PET-OMat-S (machine-learned potential) run on AsGa₂Sb [Cm, #8], +3% uniaxial strain along [100], other dimensions held (remark: without LO-TO splitting) finished: highest optical phonon frequency at Γ = 229 cm⁻¹
GGA-PBEsol run on CaS₃Sn₂ [I4/mmm, #139], +1% uniaxial strain along [100] finished: E(ε) − E(0) = 0.543 meV atom⁻¹, uniaxial stress (+ tensile, − compressive) = 0.744 GPa
PBE0+SOC run on CdCu₂SSe₃Sn [Cm, #8] finished: computed band gap = 1.42 eV
GGA-PBEsol run on As₄BeSn₂Zn [I4̄, #82] finished: formation energy = -0.15 eV atom⁻¹
r²SCAN run on InN₃Zr₂ [C2/m, #12] finished: mean atomic volume = 12.3 Å3/atom
HSE run on strontium gallium tantalate [C2/m, #12] finished: computed direct gap Eg,dir = 5.684 eV
HISS run on RaPbSO6 [P312] finished: computed band gap = 3.59 eV
PET-OMat-S (machine-learned potential) run on Co₄Mn₃Si [I4/mmm, #139] finished: mean atomic volume = 11.4 Å3/atom
HSE run on CoNb₃ [Pm3̄n, #223] (remark: doubtful: it includes the strain energy of another functional's geometry) finished: formation energy = 0.13 eV atom⁻¹
MACE-MPA-0 (machine-learned potential) run on BaCoO₈Si₂Sr₂ [P3̄m1, #164] (remark: without LO-TO splitting) finished: highest optical phonon frequency at Γ = 959 cm⁻¹
HSE run on MnFe2Si [Fm-3m], -0.8% biaxial strain in the (110) plane (remark: doubtful) finished: mean atomic volume = 12.8 Å3/atom [experiment: unstrained MnFe2Si (Fm-3m): volume 10.92 Å³/atom (diffraction)]
HSE run on alpha-diplatinum silicide, +5.4% shear strain between [110] and [001] finished: softest optical mode frequency at q = 0 (negative if unstable) = 139.8 cm⁻¹
vdW-DF2 run on Cu₂PtRhTe₈ [C2/m, #12] finished: mean atomic volume = 29.5 Å3/atom
MACE-MPA-0 (machine-learned potential) run on Li2NaTaS4 [P-42m], +3% biaxial strain in the (001) plane finished: mean atomic volume = 34.1 Å3/atom
BLYP+D3(BJ) run on AlO₃PSr₃ [P6₃/mmc, #194] (remark: doubtful: it includes the strain energy of another functional's geometry) finished: formation energy = -2.58 eV atom⁻¹
MACE-MPA-0 (machine-learned potential) run on Pb4CGe3 [P-4m2], +3% biaxial strain in the (001) plane finished: E(ε) − E(0) = 7.116 meV atom⁻¹, mean in-plane stress (negative in compression) = 1.271 GPa
PET-MAD-S 1.6 (machine-learned potential) run on Mg₂PRb₂Sb [P4mm, #99] finished: Voigt–Reuss–Hill shear modulus = 18.11 GPa, E_Hill = 43.77 GPa, elastic modulus C11 = 63.19 GPa, elastic modulus C12 = 6.53 GPa, elastic modulus C13 = 13.26 GPa, elastic modulus C33 = 37.04 GPa
GGA-PBEsol run on KLuTe₂ [R3̄m, #166] finished: directional harmonic mean hole mass ⟨1/mh*⟩⁻¹ = 0.283 m₀, Voigt–Reuss–Hill shear modulus = 19.51 GPa, E_Hill = 48.41 GPa, elastic modulus C11 = 61.61 GPa, elastic modulus C12 = 16.08 GPa
GGA-PBEsol run on Hf₂NbSb [P4/mmm, #123] finished: Debye temperature derived from elastic moduli = 303.7 K
WC run on Ge₄Si₅Sn [Imm2, #44] (remark: doubtful: it includes the strain energy of another functional's geometry) finished: formation energy = 0.06 eV atom⁻¹
GGA-PBEsol run on BBiSi₂ [I4̄2d, #122] finished: mean atomic volume = 19.1 Å3/atom
MS-PBEl run on WTiC2 [P-6] finished: computed band gap = 0.00 eV
GGA-PBEsol run on ZnInAlSeTe3 [P1] (remark: without LO-TO splitting) finished: highest optical phonon frequency at Γ = 330 cm⁻¹
HSEsol+SOC run on PbSSeSn [P2/m, #10], -1.6% biaxial strain in the (010) plane finished: computed direct gap Eg,dir = 0.416 eV, E(ε) − E(0) = 6.147 meV atom⁻¹, mean in-plane stress (negative in compression) = -2.253 GPa